Simulation summary

crystal, symmetry, case, experimental value, method, remark, result
dimerized HO–Si(O)–Si(O)–SH surface under an applied strain of +0.5%, -, -, -, PBE, -, strain and steric energy 1.69 eV per dimer; ionization energy 5.03 eV
V2GdK2RbO8, "P-3m1, #164", -, -, r2SCAN, -, density 3.86 g/cm³; energy relative to the most stable decomposition products 2 meV per atom; cohesive energy 5.53 eV atom⁻¹
TiP2S6, "Fdd2, #43", -, -, G₀W₀@r2SCAN, -, calculated G0W0 band gap 2.47 eV
LaZrOs4, P63mc, -, -, PBE, -, average volume per atom 18 Å3/atom
SiHF(CN)2, -, -, -, our DFT code (PBE-D3), -, lattice energy E_latt 145 kJ mol⁻¹; volume per mole of formula units 54.5 cm³/mol; density 1.84 g/cm³
InAs4O6I, "P6/mmm, #191", -, -, r2SCAN+rVV10, -, density 4.78 g/cm³; energy relative to the most stable decomposition products 96 meV per atom; cohesive energy 3.94 eV atom⁻¹
potassium aluminum sulfide (KAlS2), "I4/mcm, #140", -, -, r2SCAN, -, formation enthalpy -1.5 eV atom⁻¹
"SnSe containing 10^17.5 Li atoms/cm³, grown at 350 °C and anion richness 1 (0 = anion-poor, 1 = anion-rich)", -, -, -, VASP (PBEsol with hybrid band edges), -, log10 p (cm^-3) 18.33; log10 of the compensating charge density in e/cm³ 12.03; solute supersaturation Δμ -0.325 eV
samarium nickel palladium phosphide (SmNiPdP2), "I-4m2, #119", (103) surface, -, RPBE, -, RPBE ΔE_ads(*C) 3.05 eV; RPBE adsorption energy of CH3 0.54 eV; relative adsorption energy Ead(C) − Ead(CH3) at the RPBE level 2.51 eV
Be2PO4I, "R-3, #148", -, -, r2SCAN, -, average volume per atom 16 Å3/atom
corundum-type Ta2Mg4O9, "P-3c1, #165", -, -, G₀W₀@r2SCAN, -, smallest direct quasiparticle gap from G0W0 on top of r2SCAN 6.94 eV; offset of the smallest direct gap above the band gap in G0W0 starting from r2SCAN 0.00 eV
Sr–As pair in the 25 nm Ga20In16N36 layer, -, -, -, drift-diffusion with HSE06 capture coefficients and radiative matrix elements, -, log₁₀ IQE at 10 A/cm² -0.864 %
lanthanum tin carbide (La7Sn3C2), "I4/mmm, #139", (001) surface, -, RPBE, "on (001), nearest to Sn", dissociative chemisorption energy of N2 with fragments on neighbouring sites at the RPBE level -0.46 eV
perovskite SnCaO3, -, -, "density 5.572 g/cm³ (perovskite type, X-ray cell volume)", r2SCAN, -, density 5.55 g/cm³; energy relative to the most stable decomposition products -24 meV per atom; cohesive energy 5.27 eV atom⁻¹
strontium beryllium oxide (SrBe3O4), "P-62c, #190", -, -, G₀W₀@r2SCAN, -, smallest direct quasiparticle gap from G0W0 on top of r2SCAN 6.78 eV; offset of the smallest direct gap above the band gap in G0W0 starting from r2SCAN 0.00 eV
potassium zirconium selenide (KZr4Se5), "P63/mmc, #194", -, -, r2SCAN, -, max. atomic moment 0.11 μB; magnetization 0.03 T; absolute spin polarisation at the Fermi level 55 %; FM stabilisation energy against the most favourable competing order 1 meV per magnetic atom
yttrium bismuth chloride (YBiCl6), "R3, #146", -, -, r2SCAN+rVV10, -, effective hole mass mh* along the direction of largest mass 16.96 m0; energy separation between the highest and second-highest valence bands at the VBM k-point 0.54 eV; smallest vertical gap to the next band up among states near the conduction band edge 0.23 eV; minimum splitting between the top two valence bands near the VBM 0.37 eV
KLa2Th2Ni4 intermetallic, "Immm, #71", -, -, r2SCAN+rVV10, -, formation enthalpy -0.2 eV atom⁻¹
KIr2P2, I4/mmm, (001) surface, -, PBE, -, γ_surf 0.3 J m-2
calcium platinum germanide (CaPt2Ge2), "P4/nmm, #129", -, -, r2SCAN+rVV10, -, net spin moment 0.0 Bohr magnetons per atom
zavaritskite (BiOF), P4/nmm, -, volume 14.66 Å³/atom (diffraction), r2SCAN+rVV10, -, average volume per atom 14 Å3/atom
In3Te4, R-3m, -, -, r2SCAN+rVV10, -, net spin moment 0.0 Bohr magnetons per atom
Heusler Pd2ZrAl, Fm-3m, (100) surface, -, r2SCAN, -, γ_surf 1.9 J m-2
C-face 3C-SiC(111) terminated with 2/3 ML CN and 1/3 ML As under −1% strain, -, -, -, VASP (PBE), -, reaction energy for surface grafting 0.471 eV per site; IE 9.59 eV; E_vac − E_CBM 8.30 eV
"Cu2O, doped with 10^17 cm⁻³ Na, grown at 450 °C with anion share 0.5", -, -, -, VASP (PBEsol), an upper limit, log10 of the compensating charge density in e/cm³ 12
2D layered perovskite Cs3Sb2I9, -, -, -, r2SCAN+rVV10, -, net spin moment 0.0 Bohr magnetons per atom
AlIn3Sb4 under +1% strain, -, -, -, PBEsol, -, mixing enthalpy ΔH_mix relative to the binaries 4.7 meV per atom
ordered Cd0.75Zn0.25, "P63/mmc, #194", face: (0 0 1), -, "a learned potential, on slabs that it relaxed and DFT didn't", -, "weighted surface energy ⟨γ⟩ from the Wulff construction (slabs optimised with an ML potential, not with DFT) 0.69 J m-2; fractional contribution of the dominant facet family to the Wulff surface area, using MLFF-relaxed rather than DFT-relaxed slabs 34 %; equilibrium morphology flatness from MLFF-optimised slabs without DFT re-optimisation 1.4; elongation of the equilibrium crystal shape from slabs relaxed with a machine-learned potential rather than DFT 1; sphericity of the equilibrium crystal shape from slabs relaxed with a machine-learning potential rather than DFT 0.90; {001} contribution to the surface area of the equilibrium crystal shape (ECS), from slabs optimized with an ML potential rather than DFT 33 %"
wurtzite GaAs, P63mc, -, GaAs (phase not stated): band gap 1.43 eV (low-temperature grown), HSE06, -, calculated bandgap 1.4 eV
CsICl2, R-3m, -, -, a fit to the RPA's screening (on r2SCAN's bands), -, range-separation parameter μ 1.22 Å⁻¹
Ba2RhAg intermetallic, "Amm2, #38", -, -, r2SCAN, -, formation enthalpy -0.2 eV atom⁻¹
strontium iron titanium oxide (Sr2FeTiO6), "P4/mmm, #123", "neutral missing oxygen atom, O-rich limit", -, r2SCAN+U, -, ΔEf 0.8 eV